Computed values

formula & space group & case & experimental value & functional & remark & result \\
\hline
In2GaAlTe4 (indium gallium aluminum telluride) & I-42m & (100) facet, 16.6 Å thick & - & DFT-HSE06 & doubtful: the cells may differ in a second way, such as a distortion that only some of them made, so their differences needn't come from the stated change & VBM depth below vacuum 5.40 eV \\
GeSi6C6Sn & Cm & neutral carbon vacancy (V_C) (site 4 of 6), 28-atom supercell, referenced to the pure elements & - & DFT-HSE06 & doubtful: it includes the strain energy of another functional's geometry & ΔEf 4.18 eV \\
AuCu6In2 intermetallic & C2/m & - & - & DFT-r2SCAN & - & E_f -0.01 eV/atom \\
AlCl3 (aluminum chloride) & R-3 & atomically thin sheet, 3-layer & - & HSE06+D3 & - & theoretical minimum direct energy gap 7.057 eV \\
NiPbF6 & R-3 & - & - & HISS & - & largest local spin magnetic moment μ_spin 1.811 μB \\
Au2Ag3 intermetallic & I4/mmm & silver-site indium (In_Ag) (next to 8 Ag and 4 Au), 1 of 15 replaced & - & DFT-r2SCAN & - & lattice constant a 2.923 Å; unit-cell parameter c 20.49 Å; average distance from the dopant site to its 12 nearest neighbors 2.933 Å; lattice volume change on a per-atom basis 1.039 % \\
AuBiAs (gold bismuth arsenide) & P2_13 & neutral antisite gold on the bismuth sublattice (Au_Bi), 24-atom supercell, referenced to the pure elements & - & DFT-r2SCAN & - & ΔEf 0.86 eV \\
TaRu5 & C2/c & neutral Ta vacancy, 36-atom cell & - & DFT-PBEsol & - & near-Fermi-level density of states (DOS, window half-width ≈ 0.4 eV) 1.032 states/eV per atom \\
post-perovskite CaRuO3 & - & - & CaRuO3 (Pnma): band gap 0 eV (a metal, no gap) & M06-SX & - & theoretical band gap 0.00 eV \\
AlSnS2 (aluminum tin sulfide) & I4/mcm & - & - & DFT-r2SCAN & - & near-Fermi-level density of states (DOS, window half-width ≈ 0.2 eV) 0.310 states/eV per atom \\
Y3Cu2 intermetallic & Cmmm & (100) facet, 4.4 Å thick & - & DFT-r2SCAN & - & surface formation energy 1.16 J m-2 \\
RuIn3 intermetallic & Pnma & (100) facet, 3.6 Å thick & - & DFT-r2SCAN & doubtful & near-Fermi-level density of states (DOS, window half-width ≈ 0.2 eV) 0.420 states/eV per atom \\